Simulation summary

Gd8W9Mo3O48 [R3] by DFT-HSE06 → theoretical smallest direct band-gap energy Eg,dir 5.89 eV, theoretical density 4.18 g/cm^3, decomposition energy (negative if stable) -21 meV per atom
Ga8Ge2As8H9Cl8F [P3m1] by DFT-HSE06 → theoretical smallest direct band-gap energy Eg,dir 1.56 eV, theoretical E_gap with SO coupling 1.44 eV
Ti9Sn4O26 [P42/mnm] by B3LYP → theoretical smallest direct band-gap energy Eg,dir 3.73 eV, theoretical E_gap with SO coupling 3.73 eV, theoretical density 5.07 g/cm^3, decomposition energy (negative if stable) 46 meV per atom
CoBO3 [P-31c] by DFT-HSE06 → theoretical smallest direct band-gap energy Eg,dir 3.49 eV
Li4MoO5 [#2] by r²SCAN+U → theoretical smallest direct band-gap energy Eg,dir 3.25 eV
Cd5OS4 [#119] by DFT-HSE06 → theoretical smallest direct band-gap energy Eg,dir 1.74 eV
As2B6P [#70] by DFT-HSE06 → theoretical smallest direct band-gap energy Eg,dir 2.03 eV
BiNbO4 [#15] by DFT-HSE06 → theoretical smallest direct band-gap energy Eg,dir 3.87 eV, theoretical E_gap with SO coupling 3.47 eV, theoretical density 7.74 g/cm^3 [measured: BiNbO4 (P-1): band gap 3.36 eV (powder, diffuse reflectance); BiNbO4 (phase not stated): band gap 3.5 eV, density 7.297 g/cm³ (from XRD lattice parameters)]
AsGe [#160] by DFT-HSE06 → theoretical smallest direct band-gap energy Eg,dir 1.16 eV [measured: AsGe (monoclinic layered, C2/m): band gap 0.8 eV (single crystal, 77 K, scanning tunnelling spectroscopy)]
ordered ZnSn0.5Si0.5As2 [#82] by DFT-HSE06 → theoretical smallest direct band-gap energy Eg,dir 1.35 eV, theoretical density 5.09 g/cm^3, decomposition energy (negative if stable) 7 meV per atom
BF7S [#11] by DFT-HSE06 → theoretical smallest direct band-gap energy Eg,dir 7.68 eV
Zr3TiO8 [P21] by DFT-HSE06 → theoretical smallest direct band-gap energy Eg,dir 4.03 eV
K3O4V [#62] by DFT-HSE06 → theoretical smallest direct band-gap energy Eg,dir 5.72 eV
Y2Si7O2 [R-3m] by DFT-HSE06 → theoretical smallest direct band-gap energy Eg,dir 1.54 eV
Ga2N2Sr [#166] by DFT-HSE06 → theoretical smallest direct band-gap energy Eg,dir 1.77 eV
quartz-type BO4P [#152] by r²SCAN+rVV10 → theoretical smallest direct band-gap energy Eg,dir 8.21 eV
MgWMo2N6 [R3m] by DFT-HSE06 → theoretical smallest direct band-gap energy Eg,dir 1.86 eV
GeO5Sr3 [#130] by DFT-HSE06 → theoretical smallest direct band-gap energy Eg,dir 4.63 eV
Cu3O6Y [#15] by r²SCAN+U → theoretical smallest direct band-gap energy Eg,dir 1.30 eV
BeP2Sn [#122] by DFT-HSE06 → theoretical smallest direct band-gap energy Eg,dir 1.74 eV, theoretical E_gap with SO coupling 1.60 eV, theoretical density 4.00 g/cm^3, decomposition energy (negative if stable) 14 meV per atom
AsCd2InS2 [#36] by DFT-HSE06 → theoretical smallest direct band-gap energy Eg,dir 1.56 eV, theoretical E_gap with SO coupling 1.51 eV
SrCu2O4 [Cmmm] by DFT-HSE06 → theoretical smallest direct band-gap energy Eg,dir 2.93 eV, theoretical density 4.70 g/cm^3, decomposition energy (negative if stable) 5 meV per atom
ordered Sr0.5Ca0.5O [#123] by DFT-HSE06 → theoretical smallest direct band-gap energy Eg,dir 4.94 eV
orthorhombic GeS [Pnma] by DFT-HSE06 → theoretical smallest direct band-gap energy Eg,dir 1.61 eV [measured: smallest direct gap 1.6 eV (single crystal, room-temperature absorption)]
WB2S4 [P3m1] by DFT-HSE06 → theoretical smallest direct band-gap energy Eg,dir 2.67 eV
Au2HgS4Sn [#12] by DFT-r2SCAN → theoretical smallest direct band-gap energy Eg,dir 0.34 eV
Si5C6 [R-3c] by DFT-HSE06 → theoretical smallest direct band-gap energy Eg,dir 3.71 eV, theoretical density 3.14 g/cm^3, decomposition energy (negative if stable) 427 meV per atom
O3W [#41] by HSEsol → theoretical smallest direct band-gap energy Eg,dir 3.14 eV, theoretical density 7.00 g/cm^3, decomposition energy (negative if stable) 8 meV per atom [measured: O3W (P21/c): smallest direct gap 3.5 eV (direct optical gap, photoelectrochemical), density 7.16 g/cm³]
ordered Hg0.75Zn0.25S [#152] by DFT-HSE06 → theoretical smallest direct band-gap energy Eg,dir 1.63 eV
γ-MgH2 [Pbcn] by DFT-HSE06 → theoretical smallest direct band-gap energy Eg,dir 4.85 eV, theoretical density 1.47 g/cm^3, decomposition energy (negative if stable) -219 meV per atom [measured: MgH2 (tetragonal, P42/mnm): density 1.45 g/cm³ (298 K)]
O6Si2V [#15] by r²SCAN+U → theoretical smallest direct band-gap energy Eg,dir 1.05 eV
ceria (CeO2), no spin by HSE06+D3 → theoretical smallest direct band-gap energy Eg,dir 3.87 eV, theoretical density 7.44 g/cm^3 [measured: CeO2 (Fm-3m): density 7.3 g/cm³ (given as specific gravity); CeO2 (cubic fluorite, Fm-3m): smallest direct gap 3.27 eV (powder, UV-vis absorption)]